compound  space group  case  theory  calculated bandgap [eV]  lab value
hexagonal magnesium boronitride  -  -1.5% equibiaxial strain in (0001)  HSE  2.77  -
InAl<sub>2</sub>NP<sub>2</sub>  Imm2, No. 44  4 GPa  vdW-DF3-opt2  0.98  -
ordered Cd<sub>0.5</sub>Zn<sub>0.5</sub>S  R3m, No. 160  -2.4% [0001] uniaxial strain, lateral dimensions fixed  HSE  2.56  -
PtAuGa  P63/mmc  -  WC  0.00  -
ordered Ga<sub>0.25</sub>Al<sub>0.75</sub>N  P-4m2, No. 115  -  GW (G₀W₀@r2SCAN)  4.74  Ga0.25Al0.75N (alloy, wurtzite, P63mc): band gap 5.25 eV (film, 300 K, deep-UV photoluminescence)
SrMg<sub>2</sub>H<sub>6</sub>  P-31m, No. 162  -0.75% equibiaxial strain in (11-20)  HISS  4.47  -
magnesium germanium diphosphide  P-4m2, No. 115  -  M05  1.86  MgGeP2 (sphalerite, F-43m): band gap 2.0 eV
TaRe3  P4/nmm  -  optB86b-vdW  0.00  -
PdCuMg<sub>2</sub>  P4/mmm, No. 123  -  HSE  0.00  -
ordered Sr<sub>2.5</sub>Ca<sub>1.5</sub>RuN<sub>4</sub>  P1, No. 1  -  HSE  0.95  -
SrCa<sub>2</sub>Ga<sub>4</sub>  Immm, No. 71  +2.4% equibiaxial strain in (001)  r2SCAN+D4  0.00  -
CuAg<sub>3</sub>Br<sub>4</sub>  P-43m, No. 215  -  HSE  2.12  -
magnesium hexafluorostannate  Fm-3m, No. 225  -  LAK  6.05  -
Ti<sub>4</sub>NbMo<sub>3</sub>C<sub>4</sub>  R3m, No. 160  -  GGA-PBEsol  0.00  -
MgCu  P4/mmm, No. 123  at the lattice parameters of MgNi  HSE  0.00  -
SrCaPt<sub>2</sub>Ga  Imm2, No. 44  -1% equibiaxial strain in (010)  GGA-PBEsol  0.00  -
pyrochlore lutetium dititanate  Fd-3m, No. 227  -  r2SCAN+D3(BJ)-ATM  3.08  -
ZrTiBSe  P-6m2, No. 187  -  HSE  0.00  -
CuBiZrS<sub>4</sub>  Imma, No. 74  -  rVV10  0.25  -
TiNb<sub>5</sub>  Cmmm, No. 65  7.5 GPa  HSE03  0.00  -
BaScSe<sub>2</sub>  R-3m, No. 166  -  SCAN  0.00  -
TiCu2Al  F-43m  -  DFT-LDA  0.00  -
CrB-type yttrium monosilicide  -  -0.8% uniaxial strain parallel to [100]  DFT-LDA  0.00  unstrained YSi (Cmcm): band gap 0 eV (metallic, no gap)
Mo3Rh5  Amm2  -  HSE12  0.00  -